Simulation summary

With PET-OMat-S (machine-learned potential), we obtain for AlBi3Ga3P (Amm2) a volume of 30.3 Å³ per atom. With r²SCAN+D3(BJ)-ATM, we obtain for KRb3BeP2 (R3m) a volume of 34.5 Å³ per atom. Calculations on B2BaCaO5 (C2) with SevenNet-0 (machine-learned potential) yield a volume of 14.3 Å³ per atom. With CAM-B3LYP, we obtain for BiCsF6K2 (R3) (P = 6 GPa) a volume of 18.1 Å³ per atom. With AM05, we obtain for Al3As2N (I-4m2) (-1.5% uniaxial deformation along [110]) a volume of 17.6 Å³ per atom. Calculations on AsSiTe2Ti2 (P-4m2) with rVV10 yield a volume of 21.8 Å³ per atom. Calculations on Al2MgSe4 (Fd-3m) with AM05 yield a volume of 22.2 Å³ per atom. Calculations on tetragonal barium metaplumbate ((100) in-plane biaxial strain of -1%) with r2SCAN meta-GGA yield a volume of 15.6 Å³ per atom. When unstrained BaPbO3 (C2/m) is measured, the volume is 15.47 Å³/atom (diffraction). Calculations on BrLi10N3 (P-6m2) ((0001) in-plane biaxial strain of +1%) with PBEsol+D3(BJ) yield a volume of 12.7 Å³ per atom. Calculations on As2In3N (I-4m2) with MS0 yield a volume of 23.6 Å³ per atom. With r2SCAN meta-GGA, we obtain for As6C6Mn2Ru (P-31m) a volume of 22.0 Å³ per atom. With HSE06 hybrid DFT, we obtain for In6P4SbAs (Cm) (-1.5% biaxial strain in the (010) plane) a volume of 27.0 Å³ per atom.